First-principles data

We ran PBEsol+D3(BJ) on GeC [P-6m2, hexagonal] and found that its volume is 11 Å³/atom.
When In3GaSe2S2 [P3m1, trigonal] (-2% equibiaxial strain in (0001)) is calculated with r²SCAN+rVV10, the volume is 26 Å³/atom.
We ran rev-vdW-DF2 on ZrMoS4 [P2/m] (at 8 GPa) and found that its volume is 17 Å³/atom.
When MgCdWGeO6 [R3, rhombohedral] is calculated with r2SCAN, the volume is 12 Å³/atom.
We ran rev-vdW-DF2 on HfZrNbSe6 [P3m1, trigonal] and found that its volume is 24 Å³/atom.
When Sn2SeS [P4/mmm] is calculated with PBEsol, the volume is 25 Å³/atom.
We ran SevenNet-l3i5+D3(BJ) (machine-learned potential) on TiSi2O6 [C2, monoclinic] and found that its volume is 14 Å³/atom.
When LiFeAs2O7 [C2, monoclinic] is calculated with PET-OMat-S (machine-learned potential), the volume is 12 Å³/atom.
When Ga2NAs [R3m, rhombohedral] is calculated with MACE-MPA-0 (machine-learned potential), the volume is 17 Å³/atom.
When LaAgSTe [P21/c, monoclinic] is calculated with LDA, the volume is 24 Å³/atom.
We ran PBE on GeSi2O6 [C2, monoclinic] (+1.5% strain applied along the [001] axis) and found that its volume is 14 Å³/atom.
We ran r2SCAN on Y4Ti3SnO14 [R-3m, rhombohedral] and found that its volume is 12 Å³/atom.
When MgZnO2 [R-3m, rhombohedral] is calculated with PET-OMat-S (machine-learned potential), the volume is 10 Å³/atom.
In the lab, SrTiO3 (Pm-3m) shows a volume of 11.91 Å³/atom (diffraction). We ran PET-OMAD-S (machine-learned potential) on SrTiO3 [Amm2, orthorhombic] and found that its volume is 12 Å³/atom.
When Hf3SnO8 [Cmmm, orthorhombic] is calculated with MACE-MPA-0 (machine-learned potential), the volume is 11 Å³/atom.
We ran PBEsol on Ta5TiC3Si3 [Cm, monoclinic] and found that its volume is 14 Å³/atom.
We ran PBE on Hf2S3Te [Ima2, orthorhombic] and found that its volume is 25 Å³/atom.
When PdAg2Cu3Sn2 [Pm, monoclinic] (-0.8% strain applied along the [100] axis) is calculated with LDA, the volume is 15 Å³/atom.
We ran PBEsol on In3Ga2AlSb6 [Cm, monoclinic] and found that its volume is 32 Å³/atom.
When Zn5S3Te2 [R3m, rhombohedral] is calculated with Stillinger-Weber (force field), the volume is 23 Å³/atom.
We ran PBEsol on CdZn3O4 [Cm, monoclinic] (ordered, space group P1, 46% unlike pairs) and found that its volume is 13 Å³/atom.
Experimentally, Hf2Cu (I4/mmm) has a volume of 18.64 Å³/atom (diffraction). When MoSi2-type Hf2Cu [I4/mmm] is calculated with SevenNet-l3i5 (machine-learned potential), the volume is 19 Å³/atom.
We ran PBE+D3(BJ) on Mo4S4SeTe3 [Cm, monoclinic] (-1.6% equibiaxial strain in (100)) and found that its volume is 20 Å³/atom.
We ran PBEsol on Li2FeP2S6 [P312, trigonal] and found that its volume is 18 Å³/atom.
When Pt2NiAg2Cu7 [Pmmm, orthorhombic] (-1.2% equibiaxial strain in (001)) is calculated with PBE, the volume is 13 Å³/atom.
When SrCaCu2O4 [P4/mmm] (-3% biaxial strain in the (110) plane) is calculated with PBEsol, the volume is 12 Å³/atom.
When PtNiSi2 [Pmn21] (-3% uniaxial strain along [010]) is calculated with vdW-DF-cx, the volume is 14 Å³/atom.
Experiment gives unstrained SnSb2Te4 (R-3m) a volume of 31.94 Å³/atom (diffraction). When SnSb2Te4 [I-4m2] (-2% uniaxial strain along [001]) is calculated with PET-OMAD-S (machine-learned potential), the volume is 32 Å³/atom.
As measured, unstrained KAuS (Cmcm) has a volume of 26.89 Å³/atom (diffraction). We ran r2SCAN on KAuS [Cmcm, orthorhombic] (-2.4% strain applied along the [001] axis) and found that its volume is 27 Å³/atom.
When MgY2Ni2 [P4/mbm, tetragonal] is calculated with PBE, the volume is 20 Å³/atom.
When Mg3PbF8 [Cmmm, orthorhombic] is calculated with PBE, the volume is 12 Å³/atom.
When Cd3Zn3S5Se [Cm, monoclinic] (-0.5% equibiaxial strain in (001)) is calculated with PET-OMAD-S (machine-learned potential), the volume is 22 Å³/atom.